Simulation summary

HfZrSi₂ in #11, biaxial ε_∥ = +0.5%, (001) plane by CHGNet 0.3.0 (machine-learned potential) => strain-induced change in total energy 0.354 meV/atom, average in-plane stress (σ_xx + σ_yy)/2 (tensile > 0) 0.663 GPa
Bi₂Te₂S in #160 by PBE+D3(BJ) => ΔE_f -0.28 eV atom⁻¹
CsK₂Fe₂O₄ in #63 by PBE+U => lattice parameter a 6.401 Å, unit-cell parameter b 9.655 Å, length of lattice vector c 11.29 Å
VTaO₄ in #115 by HSE06 hybrid DFT => largest atomic spin magnetic moment 1.887 μB
tetragonal HfO₂, +2% [001] uniaxial strain by PET-OMat-S (machine-learned potential) (remark: without LO-TO splitting) => highest Γ-point phonon frequency 660 1/cm [experiment: unstrained HfO2 (monoclinic, P21/c): highest zone-centre phonon 774 cm⁻¹ (highest Raman-active mode, Raman spectroscopy)]
β-Si3N4 in P63/m by r2SCAN meta-GGA => ΔE_f -1.28 eV atom⁻¹ [experiment: formation enthalpy -828 kJ/mol (powder, 298.15 K, fluorine combustion calorimetry)]
MoReS₂Se₂ in #156 by DFT-LDA => atomic volume 17.8 Å³/atom
CuGaSe₂ in #141 by r2SCAN meta-GGA => electronic DOS in a window of about ±0.2 eV centered on the Fermi energy 0.358 states/eV per atom